Simulation summary

Task: estimate the GGA-PBEsol result for Ni4Zn3Al [I4/mmm] (remark: without LO-TO splitting).
Answer: highest optical phonon frequency at Γ 335 cm⁻¹

Q: What does GGA-PBEsol give for wakefieldite (yttrium orthovanadate) (pressure: 6 GPa) (remark: without LO-TO splitting)?
A: The highest optical phonon frequency at Γ is 933 cm⁻¹.
Measurements on YVO4 (I41/amd) at ambient pressure find a highest zone-centre phonon of 890 cm⁻¹ (spontaneous Raman).

Q: What does HSE give for Ca2PdNiZn [Imm2] (remark: without LO-TO splitting)?
A: The highest optical phonon frequency at Γ is 203 cm⁻¹.

Q: What does SevenNet-0 (machine-learned potential) give for YZr2N3 [I4/mmm] (under biaxial strain of -1% in the (001) plane) (remark: without LO-TO splitting)?
A: The highest optical phonon frequency at Γ is 451 cm⁻¹.

Task: estimate the GGA-PBEsol result for BaAg2Te2 [I4/mmm] (remark: without LO-TO splitting).
Answer: highest optical phonon frequency at Γ 131 cm⁻¹

Task: estimate the GGA-PBEsol result for In5Ga2P5As2 [R3m] (+1.5% biaxial (0001) strain at constant perpendicular cell length) (remark: without LO-TO splitting).
Answer: highest optical phonon frequency at Γ 346 cm⁻¹

Q: What does r2SCAN+D3(BJ) give for silica [P-3m1] (remark: without LO-TO splitting)?
A: The highest optical phonon frequency at Γ is 864 cm⁻¹.
When SiO2 (P42/mnm) is measured, the highest zone-centre phonon is 966.2 cm⁻¹ (Raman).

Task: estimate the GGA-PBEsol result for CaLa2Ir [R3m] (remark: without LO-TO splitting).
Answer: highest optical phonon frequency at Γ 138 cm⁻¹

Q: What does r²SCAN give for TaNb2 [Cmcm] (remark: without LO-TO splitting)?
A: The highest optical phonon frequency at Γ is 202 cm⁻¹.

Q: What does vdW-DF3-opt2 give for cadmium orthosilicate [I4/mmm] (remark: without LO-TO splitting)?
A: The highest optical phonon frequency at Γ is 791 cm⁻¹.

Task: estimate the GGA-PBEsol result for InAgSn8 [C222] (remark: without LO-TO splitting).
Answer: highest optical phonon frequency at Γ 146 cm⁻¹

Q: What does GGA-PBEsol give for BaRh6Si4 [P-6m2] (remark: without LO-TO splitting)?
A: The highest optical phonon frequency at Γ is 373 cm⁻¹.

Task: estimate the MACE-MPA-0 (machine-learned potential) result for Ga4AlSb4As [I-4m2] (remark: without LO-TO splitting).
Answer: highest optical phonon frequency at Γ 295 cm⁻¹

Q: What does HSE12s give for YCu2GeSi [I4mm] (remark: without LO-TO splitting)?
A: The highest optical phonon frequency at Γ is 383 cm⁻¹.

Task: estimate the GGA-PBEsol result for ordered SrGe2Te2.5S0.5 [C2/m] (remark: without LO-TO splitting).
Answer: highest optical phonon frequency at Γ 280 cm⁻¹

Task: estimate the SevenNet-0 (machine-learned potential) result for LaMn2AlGaB [P4mm] (remark: without LO-TO splitting).
Answer: highest optical phonon frequency at Γ 595 cm⁻¹

Task: estimate the GGA-PBEsol result for SrMoF6 [I4/m] (under uniaxial strain of +1% in the [110] direction) (remark: without LO-TO splitting).
Answer: highest optical phonon frequency at Γ 628 cm⁻¹

Q: What does PET-MAD-S 1.6 (machine-learned potential) give for SrThI6 [R-3] (remark: without LO-TO splitting)?
A: The highest optical phonon frequency at Γ is 138 cm⁻¹.

Task: estimate the Stillinger-Weber (force field) result for ordered Zn0.75Cd0.25S0.25Se0.25Te0.5 [Cm] (remark: without LO-TO splitting).
Answer: highest optical phonon frequency at Γ 411 cm⁻¹

Task: estimate the r²SCAN result for NbRhCu4 [F-43m] (pressure: 6 GPa) (remark: without LO-TO splitting).
Answer: highest optical phonon frequency at Γ 408 cm⁻¹

Q: What does CHGNet 0.3.0 (machine-learned potential) give for fluorite-type AuIn2 (under uniaxial strain of -0.75% in the [110] direction) (remark: without LO-TO splitting)?
A: The highest optical phonon frequency at Γ is 69 cm⁻¹.

Q: What does HSE06+D3 give for ordered In0.5Ga0.5S0.5Se0.5 [P63mc] (shear strain of +2.25% between the [1-100] and [0001] directions) (remark: without LO-TO splitting)?
A: The highest optical phonon frequency at Γ is 317 cm⁻¹.

Task: estimate the GGA-PBEsol result for scheelite SrWO4 [I41/a] (+0.75% uniaxial strain along [110]) (remark: without LO-TO splitting).
Answer: highest optical phonon frequency at Γ 914 cm⁻¹
Experimentally, unstrained SrWO4 (I41/a) has a highest zone-centre phonon of 921 cm⁻¹ (room-temperature Raman scattering).

Q: What does Stillinger-Weber (force field) give for Cd2Zn4S3Se3 [P3m1] (under biaxial strain of +0.5% in the (10-10) plane) (remark: without LO-TO splitting)?
A: The highest optical phonon frequency at Γ is 431 cm⁻¹.

Task: estimate the MACE-MPA-0 (machine-learned potential) result for LiAgTe [F-43m] (remark: without LO-TO splitting).
Answer: highest optical phonon frequency at Γ 172 cm⁻¹

Q: What does PET-OMat-S (machine-learned potential) give for ordered CdS0.25Se0.75 [Pm] (under biaxial strain of -1.6% in the (001) plane) (remark: without LO-TO splitting)?
A: The highest optical phonon frequency at Γ is 253 cm⁻¹.

Task: estimate the HSE result for ordered Mg0.5Zn0.5SiSb1.5P0.5 [P1] (under uniaxial strain of -0.8% in the [001] direction) (remark: without LO-TO splitting).
Answer: highest optical phonon frequency at Γ 448 cm⁻¹

Task: estimate the GGA-PBEsol result for SnFe3Ge2 [P6/mmm] (-0.5% uniaxial strain along [11-20]) (remark: without LO-TO splitting).
Answer: highest optical phonon frequency at Γ 314 cm⁻¹

Q: What does GGA-PBEsol give for VNbP2 [Pmc21] (remark: without LO-TO splitting)?
A: The highest optical phonon frequency at Γ is 413 cm⁻¹.

Q: What does PET-OMat-S (machine-learned potential) give for NiSbAs [Pmn21] (remark: without LO-TO splitting)?
A: The highest optical phonon frequency at Γ is 253 cm⁻¹.

Q: What does GGA-PBEsol give for Ti2Co [I4/mmm] (pressure: 4 GPa) (remark: without LO-TO splitting)?
A: The highest optical phonon frequency at Γ is 343 cm⁻¹.

Task: estimate the GGA-PBEsol result for BaRhCoP2 [I-4m2] (cell parameters taken from BaRhCoAs2) (remark: without LO-TO splitting).
Answer: highest optical phonon frequency at Γ 363 cm⁻¹